Simulation summary

At the PBEsol level, the PbCl2-type calcium fluoride (010) surface (5.5 Å thick layer) shows an electron affinity (EA) of 1.3 eV.
According to PBE, the cubic MoSBr (001) surface [F-43m, No. 216] (15.1 Å thick layer) has an electron affinity (EA) of 4.4 eV.
According to PBE+D3(BJ), a nanosheet of rhombohedral Bi2Te2S [R-3m, No. 166] (2L) has an electron affinity (EA) of 4.5 eV.
According to PBEsol, a nanosheet of Bi2Sb2SeSTe4 (remark: doubtful) has an electron affinity (EA) of 5.0 eV.
At the PBE+D3(BJ) level, the monoclinic ordered Al0.5Ga0.5As (010) surface [Cm, No. 8] (9.9 Å thick layer) shows an electron affinity (EA) of 3.7 eV.
According to SCAN, a nanosheet of BiSbSe2Te has an electron affinity (EA) of 4.9 eV.
According to HSE06, the wurtzite aluminum phosphide (10-10) surface [P6_3mc, No. 186] (13.4 Å thick layer) has an electron affinity (EA) of 3.7 eV.
According to LDA, a nanosheet of alpha-germanium selenide (2L) has an electron affinity (EA) of 3.8 eV. Measurements on GeSe (Pnma) find an electron affinity of 4.27 eV (ionisation energy less the band gap).
According to PBE, the trigonal GeSi2C2Sn (11-20) surface [P3m1, No. 156] (7.1 Å thick layer) has an electron affinity (EA) of 4.2 eV.
According to PBEsol, a thin film exposing the (11-20) face of lithium thiogallate (ca. 8 Å thick, in the ordered crystal's own setting, outermost S sites occupied by Te) has an electron affinity (EA) of 4.1 eV.
According to PBE+D3(BJ), the tetragonal rutile tin dioxide (100) surface (7.2 Å thick layer) has an electron affinity (EA) of 6.4 eV. When SnO2 (rutile, P42/mnm) is measured, the electron affinity is 4.5 eV (approximate, from conduction band minimum versus vacuum).
According to PBE, the (11-20) surface of rhombohedral potassium mercury phosphide (K4HgP2) [R-3m, No. 166] (5.6 Å thick layer) has an electron affinity (EA) of 1.5 eV.